ordered SnSe₀.₇₅S₁.₂₅ (Cm) by HSE => theoretical bandgap 1.57 eV; vs experimental value: SnSe0.75S1.25 (alloy, P-3m1): optical gap 1.71 eV (300 K, piezoreflectance)